Computed values

crystal, space group, method, result, experiment
CdO, Fm-3m, TASK, photon energy at which the absorption coefficient reaches 10 μm⁻¹ 2.921 eV; reflectivity at 589 nm 16.86 %; RI at 589 nm 2.393; k (589 nm) 0.043; RI at 193 nm 1.893; k (193 nm) 0.900, refractive index 2.37 (at 589 nm)
Br, "C2/m, #12", PET-MAD-S 1.6+D3(BJ) (machine-learned potential), V/N 33.0 A^3/atom, "Br (Cmce): volume 31.89 Å³/atom (5 K, diffraction)"